{"formula": "Mn2ZnN", "sg": "Cmcm", "xc": "DFT-r2SCAN", "B_0 [GPa]": 102}
{"formula": "CaBi2Te4", "sg": "No. 166", "xc": "DFT-HSE06", "calculated direct gap E_g^dir [eV]": 1.08}
{"formula": "Fe7Co4Ga", "sg": "No. 123", "xc": "DFT-r2SCAN", "mean formation energy of a set of vacancies [eV]": 1.77}
{"formula": "LaInO", "sg": "No. 129", "xc": "r2SCAN+rVV10", "volume per atom [A^3/atom]": 23.5}
{"formula": "Hf7Sn8GeO32", "sg": "No. 69", "xc": "r2SCANh", "calculated band gap [eV]": 3.95}
{"formula": "CaZnOS (calcium zinc oxysulfide)", "sg": "No. 186", "xc": "DFT-r2SCAN", "enthalpy of formation [eV/atom]": -2.10}
{"formula": "Sc3GeTe2", "sg": "Immm", "xc": "r2SCAN+rVV10", "B_0 [GPa]": 72}
{"formula": "GaRhF6", "sg": "No. 148", "xc": "r2SCAN0", "magnetic moment per atom [Bohr magnetons per atom]": 0.00}
{"formula": "Ca3NCl3", "sg": "No. 11", "xc": "DFT-r2SCAN", "volumetric mass density [g cm⁻³]": 2.55, "signed distance to the hull of all other phases (positive above) [meV atom⁻¹]": 20, "cohesion energy [eV/atom]": 4.33}
{"formula": "FeNiSb4", "sg": "No. 14", "xc": "DFT-r2SCAN", "volumetric mass density [g cm⁻³]": 7.97, "signed distance to the hull of all other phases (positive above) [meV atom⁻¹]": 52, "cohesion energy [eV/atom]": 3.30, "total density of states (TDOS) at E_F [per eV per atom]": 0.24, "observed": "Fe0.5Ni0.5Sb2 (alloy, loellingite, Pnnm): density = 8.12 g/cm³"}
{"formula": "PdAsSe", "sg": "No. 60", "xc": "HSE06+D3", "enthalpy of formation [eV/atom]": -0.40}
{"formula": "Ba2MnTe3", "sg": "No. 62", "case": "neutral tellurium monovacancy (VTe)", "xc": "r2SCAN+rVV10", "total magnetic moment change ΔM upon vacancy formation [μ_B]": 0.00}
{"formula": "RbSmO2", "sg": "No. 166", "xc": "DFT-r2SCAN", "volume per atom [A^3/atom]": 18.2, "observed": "volume = 18.23 Å³/atom (diffraction)"}
{"formula": "Ti6Nb17WO36", "sg": "No. 1", "xc": "r2SCAN+U", "remark": "the magnetic order is undecided", "magnetic moment per atom [Bohr magnetons per atom]": 0.02}
{"formula": "SrMg5P4", "sg": "No. 164", "xc": "DFT-r2SCAN", "magnetic moment per atom [Bohr magnetons per atom]": 0.00}
{"formula": "pyrite platinum pernitride", "xc": "a search for surface states (r2SCAN)", "remark": "a learned potential puts a cut that couldn't be used 0.27 J/m² lower", "calculated total extent of surface states into the band gap [eV]": 1.66}